{"formula": "alpha-caesium chloride", "xc": "LDA", "calculated smallest direct gap [eV]": 5.041, "measured": "band gap = 8.3 eV"}
{"formula": "orthorhombic nickel digermanide (NiGe2)", "sg": "Cmce", "xc": "r2SCAN", "lattice constant a [Å]": 10.83, "lattice constant b [Å]": 5.736, "lattice constant c [Å]": 5.724, "density [g/cm³]": 7.617, "mean distance to the nearest neighbour [Å]": 2.483, "shortest distance from Ge to its first shell of neighbours [Å]": 2.479, "measured": "a = 10.83, b = 5.763, c = 5.762 Å (on the paper's own axes)"}
{"formula": "cubic MnAu", "sg": "Pm-3m", "xc": "r2SCAN", "remark": "not the ground state", "volume [Å³ per atom]": 17}
{"formula": "trigonal Pb6SeTe5", "sg": "P-3m1", "case": "-1% [11-20] uniaxial strain", "xc": "r2SCAN", "remark": "doubtful", "hole mass (harmonic mean over directions) [m_e]": 0.133}
{"formula": "tetragonal Fe4CoNi5", "sg": "P4/mmm", "xc": "AM05", "net magnetic moment [μB per atom]": 1.5}
{"formula": "HfSi5N8", "sg": "I-4", "xc": "GFN1-xTB (tight binding)", "calculated smallest direct gap [eV]": 2.090}
{"formula": "monoclinic OsIrSe4", "sg": "P2/m", "xc": "LDA", "density of states within about 0.2 eV of the Fermi level [states/eV per atom]": 1.004}
{"formula": "orthorhombic Na2FBr", "sg": "Pmmn", "case": "-0.8% (100) biaxial strain", "xc": "CHGNet 0.3.0 (machine-learned potential)", "volume [Å³ per atom]": 20}